{"formula": "tetragonal ZrOS", "sg": "No. 129", "case": "+2% biaxial strain in the (001) plane, other dimensions held", "xc": "HSE06", "theoretical band gap [eV]": 1.8}
{"formula": "Ca2NH", "sg": "No. 164", "case": "-1% uniaxial strain along [0001]", "xc": "r2SCAN", "theoretical band gap [eV]": 1.9}
{"formula": "ordered Mg0.25Zn0.75O", "sg": "No. 156", "case": "-3% biaxial strain in the (0001) plane", "xc": "PBE+D4", "theoretical band gap [eV]": 1.1, "lab value": "Mg0.25Zn0.75O (alloy, P63mc): band gap = 3.83 eV (film, optical absorption)"}
{"formula": "Sn3PbSe2Te2", "sg": "No. 139", "case": "-3% biaxial strain in the (001) plane", "xc": "LDA", "theoretical band gap [eV]": 0.0}